First-principles data

crystal & space group & case & experimental value & functional & average volume per atom [Å³/atom] \\
\hline
Sr$_{3}$SnO & R$\bar{3}$m, rhombohedral & - & - & r2SCAN+rVV10 & 27.3 \\
Ru$_{2}$VGe & Fm$\bar{3}$m, cubic & - & - & DFT (PBEsol) & 13.2 \\
Cu3ZnTi24Se48I & Pm & - & - & r2SCAN+rVV10 & 23.7 \\
CsNi$_{3}$Ge$_{3}$ & P$\bar{3}$m1, trigonal & spin polarization neglected & - & r2SCAN+rVV10 & 19.5 \\
NaBaHfSbO$_{6}$ & P4$_{2}$/mmc, tetragonal & - & - & hybrid DFT (HSE06) & 13.3 \\
Sc$_{12}$ReCo$_{2}$Si$_{2}$Sb & Immm, orthorhombic & - & - & DFT (r2SCAN) & 20.4 \\
Hf17Ge18 & P21 & - & - & DFT (r2SCAN) & 18.5 \\
Hf$_{3}$Ge$_{2}$ & Cmmm, orthorhombic & - & - & DFT (r2SCAN) & 19.3 \\
CsRbPdGe2 & Pmma & - & - & r2SCAN+rVV10 & 33.3 \\
Li$_{2}$GeI$_{2}$Br$_{2}$ & R$\bar{3}$m, rhombohedral & - & - & HSE06+D3 & 28.0 \\
orthorhombic zinc silicon nitride & - & - & - & r2SCANh & 10.2 \\
SrCaMgGeSiO$_{7}$ & P2$_{1}$, monoclinic & - & - & r2SCAN+rVV10 & 13.6 \\
GeSeS & P21/c & - & - & r2SCAN+rVV10 & 28.1 \\
Sc$_{4}$Co$_{7}$Ge & P$\bar{3}$m1, trigonal & - & - & DFT (r2SCAN) & 14.1 \\
MgTiGa$_{2}$B$_{3}$ & P$\bar{3}$m1, trigonal & - & - & DFT (r2SCAN) & 12.0 \\
CaPd$_{3}$Ti$_{4}$O$_{12}$ & Im$\bar{3}$, cubic & - & volume 10.54 Å³/atom (300 K, diffraction) & hybrid DFT (HSE06) & 10.4 \\
Rb$_{2}$HfO$_{3}$ & Cmcm, orthorhombic & - & - & r2SCAN+rVV10 & 18.9 \\
CaAgZnAs$_{2}$ & P3m1, trigonal & - & - & DFT (r2SCAN) & 21.6 \\
In$_{2}$Ga$_{3}$AlAs$_{6}$ & Pc, monoclinic & - & - & r2SCAN+rVV10 & 24.3 \\
aluminum(I) fluoride (AlF) & F$\bar{4}$3m, cubic & - & - & DFT (r2SCAN) & 20.6 \\
Mg$_{2}$Sn$_{3}$O$_{8}$ & R$\bar{3}$m, rhombohedral & - & - & DFT (r2SCAN) & 12.0 \\
CsSc$_{2}$PaS$_{4}$ & P6$_{3}$/mmc, hexagonal & - & - & DFT (r2SCAN) & 22.2 \\
Rb2LiGaAs2 & Ibam & - & - & HSE06+D3 & 24.9 \\
Nb5GaAs2 & I4/mcm & - & - & DFT (r2SCAN) & 16.6 \\
Mg2TaN3 & Cmcm & - & - & DFT (r2SCAN) & 12.2 \\
CaBeBCN & P4/mbm, tetragonal & - & - & DFT (r2SCAN) & 10.5 \\
rhombohedral nickel fluosilicate (NiSiF₆) & R3̄ & - & - & r2SCAN+U+rVV10 & 10.4 \\
Ca$_{5}$Ge$_{2}$Po$_{2}$ & I4$_{1}$/acd, tetragonal & - & - & DFT (r2SCAN) & 29.2 \\
Ta$_{2}$SiTe$_{4}$ & P$\bar{1}$, triclinic & - & - & r2SCAN+rVV10 & 25.8 \\
LiSr3YMg7N8 & P3m1 & - & - & DFT (r2SCAN) & 13.8 \\
ScMn$_{6}$Sn$_{7}$ & R3m, rhombohedral & - & - & DFT (r2SCAN) & 20.1 \\
Ta$_{19}$C$_{20}$ & P4/m, tetragonal & - & - & DFT (r2SCAN) & 11.3 \\